We ran PET-OMAD-S (machine-learned potential) on Pd2TiLi in Fm-3m, #225 and found that its volume is 14.1 A^3/atom.

When Cr5P4I4 in P3m1, #156 is calculated with SevenNet-l3i5 (machine-learned potential), the volume is 24.1 A^3/atom.

We ran r²SCAN+D4 on SiC in Pmma, #51 and found that its volume is 10.5 A^3/atom. In the lab, SiC (R3m) shows a volume of 10.33 Å³/atom (diffraction).

We ran Stillinger-Weber (force field) on ordered Cd0.8Hg0.2S in P3m1, #156 and found that its volume is 24.9 A^3/atom.

We ran SevenNet-l3i5 (machine-learned potential) on Fe3Mn in P4/mmm, #123 (+1% equibiaxial strain in (110)) (remark: doubtful: it relaxed to a cell whose proportions differ from the given one's by over 8%) and found that its volume is 11.2 A^3/atom.

When AuGaS3 in C2/c, #15 is calculated with GGA-PBE, the volume is 21.1 A^3/atom.

When NiCuCs4F8 in P4/mmm, #123 is calculated with PBE+U, the volume is 19.6 A^3/atom.

When PdFe in R-3m, #166 is calculated with GGA-PBEsol, the volume is 13.2 A^3/atom.

We ran PET-OMat-S (machine-learned potential) on Sc2YN3 in I4/mmm, #139 (+2.4% equibiaxial strain in (001)) and found that its volume is 13.1 A^3/atom.

When GaZnAg4La2 in R-3m, #166 is calculated with PET-OMAD-S (machine-learned potential), the volume is 21.7 A^3/atom.

We ran MACE-MPA-0 (machine-learned potential) on Na2H4NiSe2O10 in P-1, #2 (-1% equibiaxial strain in (100)) and found that its volume is 11.2 A^3/atom.

When HfCoNi2Si4 in Pm (at 20 GPa) is calculated with PET-OMAD-S (machine-learned potential) (remark: doubtful: it relaxed to a cell whose proportions differ from the given one's by over 8%), the volume is 11.6 A^3/atom.

When TiOHCl in Pmm2 is calculated with GGA-PBE, the volume is 13.0 A^3/atom.

When Ta2O5 in Pbam is calculated with GGA-PBE, the volume is 17.6 A^3/atom. In the lab, Ta2O5 (Pmmm) shows a volume of 12.73 Å³/atom (diffraction).

We ran MACE-MPA-0 (machine-learned potential) on PtCoGe2 in P2_1, #4 (remark: doubtful: it relaxed to a cell whose proportions differ from the given one's by over 8%) and found that its volume is 14.7 A^3/atom.

When ordered ZrGe0.5Si0.5Te4 in Pmmm, #47 is calculated with GGA-PBEsol, the volume is 30.5 A^3/atom.

When Na2PtC2 in P-3m1 is calculated with SevenNet-0 (machine-learned potential), the volume is 18.8 A^3/atom.

When ZnCa2Ge3H2 in Pm, #6 (+0.8% equibiaxial strain in (100)) is calculated with GGA-PBE, the volume is 18.1 A^3/atom.

When ordered PbZnSe1.5Te0.5 in Pm, #6 is calculated with PET-OMAD-S (machine-learned potential), the volume is 28.0 A^3/atom.

We ran GGA-PBE on Pt5B in I4/mmm and found that its volume is 14.7 A^3/atom.

When gamma′-Fe4C (+0.8% [110] uniaxial strain) is calculated with PET-OMat-S (machine-learned potential), the volume is 10.7 A^3/atom.

When β′-AgMg is calculated with EAM (force field), the volume is 19.7 A^3/atom. When AgMg (Pm-3m) is measured, the volume is 18.16 Å³/atom (diffraction).

We ran r²SCAN on ordered NiAs0.5Sb0.5 in P-6m2, #187 (-1.5% [11-20] uniaxial strain) and found that its volume is 15.6 A^3/atom.

When hcp Pd in P6_3/mmc, #194 is calculated with DFT-LDA, the volume is 14.2 A^3/atom. Experimentally, Pd (Fm-3m) has a volume of 14.75 Å³/atom (diffraction).

We ran PET-OMAD-S (machine-learned potential) on delafossite CoPtO2 and found that its volume is 10.1 A^3/atom.

We ran r²SCAN on AgMg2Li in Fm-3m, #225 (+1.5% [111] uniaxial strain) and found that its volume is 18.4 A^3/atom.

When TiBaN2 in P-6m2, #187 is calculated with GGA-PBEsol (remark: doubtful: it relaxed to a cell whose proportions differ from the given one's by over 8%), the volume is 18.0 A^3/atom.

When Al4PbCaSe8 in P422, #89 is calculated with GGA-PBE, the volume is 26.4 A^3/atom.

We ran GFN1-xTB (tight binding) on Al5InP2As4 in Pmm2, #25 (+2.4% equibiaxial strain in (010)) and found that its volume is 22.9 A^3/atom.

When NbScO4 in I-4m2, #119 is calculated with r²SCAN, the volume is 13.2 A^3/atom.

When matlockite-type SrFBr in P4/nmm is calculated with PBE+D3(BJ), the volume is 22.0 A^3/atom.

When In2CdGeO6 in P-6m2, #187 is calculated with GGA-PBE, the volume is 13.7 A^3/atom.